First-principles data

1. Sc2CO in R-3m: MACE-MPA-0 (machine-learned potential) cell volume per atom 12.1 Å³ per atom
2. FeNiB2 in Amm2: PBEsol net magnetic moment μ 0.28 Bohr magnetons per atom
3. TaTi3Si4 in Pmmm, +4.5% (001) biaxial strain: r2SCAN lattice parameter a 3.741 Å, unit-cell edge length b 4.573 Å, length of lattice vector c 7.224 Å, crystal density 5.870 g/cm^3, average distance from each atom to its closest neighbor 2.594 Å, minimum first-shell distance around Ta 2.622 Å
4. WS2, nanosheet: Stillinger-Weber (force field) (remark: without LO-TO splitting) highest Γ-point phonon frequency 486 cm-1
5. Co5Ag2Cu in P3m1: PBEsol lattice parameter a 2.583 Å, length of lattice vector c 16.89 Å, crystal density 9.766 g/cm^3, average distance from each atom to its closest neighbor 2.478 Å, minimum first-shell distance around Co 2.390 Å, maximum first-shell Co–neighbour separation r_max 2.743 Å
6. Ba2SrTi3O9 in P4mm: PBE lowest ω_opt(Γ) (< 0 if imaginary) -104.1 cm-1
7. perovskite KMgH3, +1.5% (001) biaxial strain: PBE+D3 cell volume per atom 13.3 Å³ per atom; vs expt.: unstrained KMgH3 (Pm-3m): volume 13.04 Å³/atom (diffraction)
8. NiHg2Al4 in Cmcm: PBE max. atomic spin moment m_s 0.000 Bohr magnetons
9. CdZnS2 in P3m1, +2% biaxial strain in the (0001) plane, other dimensions held: PBEsol (remark: doubtful) total (electronic + ionic) dielectric constant 10.0
10. Hf2Mo2CN in Cmmm, on the lattice of Ti2Mo2CN: PBEsol density of states N(E) averaged over approximately E_F ± 0.2 eV 0.586 states/eV per atom
11. Li2NiHfS4 in P2/m, using the Li2NiTiS4 cell parameters: rSCAN density of states N(E) averaged over approximately E_F ± 0.2 eV 0.239 states/eV per atom
12. Li7NbO6 in R3, +2% biaxial strain in the (10-10) plane: PET-OMAD-S (machine-learned potential) cell volume per atom 9.4 Å³ per atom